How well do first-principles methods describe Ba4Cu3Ge20 (Pm-3n)?

Lattice constant a: calculated: DFT (r2SCAN) 10.69 Å; hybrid DFT (HSE06) 10.72 Å; DFT-PBEsol 10.62 Å; optB86b-vdW 10.7 Å; r²SCAN+D4 10.65 Å; rVV10 10.9 Å; r²SCAN+rVV10 10.64 Å; LAK 10.89 Å; vdW-DF-cx 10.64 Å; revTPSS 10.63 Å; BLYP 11.07 Å; DFT-PBE 10.8 Å; r²SCAN+D3 10.62 Å; PBE0 10.71 Å | lab: 10.676 Å (diffraction)
Debye temperature: calculated: rev-vdW-DF2 248 K; r²SCAN+D4 278 K; revPBE+D3 253 K; r²SCAN+D3 279 K; DFT (LDA) 262 K; BLYP 216 K; DFT-PBEsol 254 K; DFT (r2SCAN) 275 K; r²SCAN+rVV10 279 K; vdW-DF2 205 K; RPBE 233 K; PBE+D3 251 K; revPBE 236 K; DFT-PBE 241 K | lab: 283 K (clathrate, X-ray powder diffraction); 306 K (clathrate, calorimetric, heat capacity); 258 K (clathrate, single crystal, single-crystal X-ray diffraction)
Volume: calculated: r²SCANh 22.52 Å³/atom; HSE06+D3 21.7 Å³/atom; DFT (r2SCAN) 22.6 Å³/atom; MS2 22.03 Å³/atom; hybrid DFT (HSE06) 22.79 Å³/atom; DFT-PBEsol 22.17 Å³/atom; rVV10 23.99 Å³/atom; r²SCAN0 22.39 Å³/atom; PBE0 22.73 Å³/atom; rev-vdW-DF2 22.83 Å³/atom; BEEF-vdW 23.98 Å³/atom; vdW-DF2 26.06 Å³/atom; PBE+D3 22.48 Å³/atom; DFT (LDA) 21.48 Å³/atom | lab: 22.53 Å³/atom (diffraction)